Q: What does BLYP give for lead titanate (Pm-3m) (8 GPa)?
A: The lowest q = 0 optical phonon frequency ν_opt (minus sign if imaginary) is -138.2 cm⁻¹.

Q: What does GFN1-xTB (tight binding) give for a sheet of WMoSe4?
A: The calculated energy gap is 1.64 eV.

Q: What does PBEsol give for C2 Ga2 In1 (I4/mmm)?
A: The D_calc is 6.975 g cm⁻³, the mean nearest-neighbor separation is 2.199 Å, the a is 3.039 Å, the cell length c is 14.35 Å and the mean In-site bond distance (CN = 2) is 2.358 Å.

Q: What does PBEsol give for LaYAl2O6 (I-42m) (-0.8% biaxial strain in the (001) plane)?
A: The a is 5.215 Å, the cell length c is 7.583 Å, the D_calc is 6.083 g cm⁻³, the mean nearest-neighbor separation is 1.989 Å, the minimum first-shell distance around O is 1.884 Å and the maximum distance from O to its first-shell neighbors is 1.896 Å.

Q: What does rev-vdW-DF2 give for As4 Cl4 P2 Pb3 (P3m1)?
A: The D_calc is 5.374 g cm⁻³, the mean nearest-neighbor separation is 2.409 Å, the a is 6.409 Å, the cell length c is 9.772 Å and the mean distance between the Cl site and its first-shell neighbors is 2.241 Å.

Task: estimate the LDA result for Fe1 Mn1 Ni3 Pd3 (P-4m2) (-0.5% [110] uniaxial strain).
Answer: DOS within ~0.2 eV of E_F 0.788 states/eV per atom, degree of spin polarisation around E_F -43.51 % and largest atomic spin magnetic moment 3.421 μB

Q: What does HSE06 give for a nanosheet of I1 Te1 Y1 (in the BiTeI lattice) (remark: doubtful)?
A: The E_vac − E_CBM is 3.92 eV.

Q: What does PET-MAD-S 1.6 (machine-learned potential) give for NaCl-type strontium sulfide (uniaxial [001] strain of +3%, laterally clamped)?
A: The lowest q = 0 optical phonon frequency ν_opt (minus sign if imaginary) is 148.4 cm⁻¹.

Task: estimate the mBJ result for La1 Lu1 O8 Ta2 (P2) (in the YLuTa2O8 lattice).
Answer: electron band mass 2.76 m_e

Task: estimate the LDA result for Ge1 S1 Se1 (P3m1).
Answer: bulk modulus 45 GPa

Q: What does PBE give for Co1 Fe1 Ge1 Si1 (P2_1) ((001) in-plane biaxial strain of +0.5%)?
A: The largest atomic spin magnetic moment is 0.786 μB, the ΔE vs. the undeformed cell is 0.565 meV per atom and the average of the two in-plane principal stresses (tension taken as positive) is 1.570 GPa.

Q: What does PBE give for PbSi2CGe2 (P3m1)?
A: The DOS within ~0.2 eV of E_F is 0.051 states/eV per atom, the arithmetic mean of the Voigt and Reuss shear moduli is 51.04 GPa, the Young's modulus E in the Hill approximation is 123.5 GPa, the single-crystal elastic constant C11 is 149.6 GPa, the single-crystal elastic constant C12 is 38.57 GPa and the single-crystal elastic constant C13 is 24.84 GPa.

Task: estimate the optB88-vdW result for ordered ZnS0.5Se0.5 (P6_3mc).
Answer: average volume per atom 22.2 Å3/atom

Task: estimate the MACE-MPA-0 (machine-learned potential) result for Ag3 Ir1 Ti4 (P4/mmm).
Answer: average volume per atom 16.9 Å3/atom

Task: estimate the PBEsol result for Lu3 N1 Te3 (P-62m) (remark: doubtful).
Answer: ΔH_f -1.33 eV atom⁻¹

Q: What does PBEsol give for Ga2 Na6 Zn1 (R-3m)?
A: The ΔH_f is 0.01 eV atom⁻¹.

In experiments on Co2TiO4 (Fd-3m), the formation enthalpy is -1447 kJ/mol (298 K).
Q: What does PBEsol give for spinel cobalt orthotitanate (Fd-3m) (remark: doubtful)?
A: The ΔH_f is -1.69 eV atom⁻¹.

Task: estimate the r²SCAN result for titanium monosilicide (Cmmm) (+2.25% equibiaxial strain in (001), other strain components zero) (remark: without LO-TO splitting).
Answer: highest-frequency Γ mode without LO–TO splitting 344 cm⁻¹

Q: What does revTPSS give for Al1 Ga3 In1 Sb5 (R3m) ((0001) in-plane biaxial strain of +2%)?
A: The ΔE vs. the undeformed cell is 7.296 meV per atom and the average of the two in-plane principal stresses (tension taken as positive) is 1.919 GPa.

Q: What does PBEsol give for As1 Ga2 In1 Sb2 (P3m1)?
A: The average volume per atom is 28.5 Å3/atom.

Q: What does PBE give for Ba2 Hf1 O6 Zr1 (P4/mmm)?
A: The average volume per atom is 15.0 Å3/atom.

Task: estimate the PBEsol result for Ga5 In1 N8 Sc2 (P-42m) (+2% [001] uniaxial strain).
Answer: ΔE vs. the undeformed cell 1.921 meV per atom and σ_uniaxial (tensile > 0) 2.572 GPa

Experiment gives NbN (Fm-3m) a volume of 10.57 Å³/atom (diffraction).
Q: What does r²SCAN give for rock-salt niobium nitride?
A: The average volume per atom is 10.7 Å3/atom.

In experiments on Ga2O3 (R-3c), the Young's modulus is 283.4 GPa (film, (0001) face, nanoindentation). In experiments on Ga2O3 (β, C2/m), the shear modulus is 88 GPa (single crystal).
Task: estimate the PBE result for alpha-gallium oxide.
Answer: arithmetic mean of the Voigt and Reuss shear moduli 86.71 GPa, Young's modulus E in the Hill approximation 227.2 GPa, single-crystal elastic constant C11 351.8 GPa, single-crystal elastic constant C12 161.1 GPa and single-crystal elastic constant C13 113.7 GPa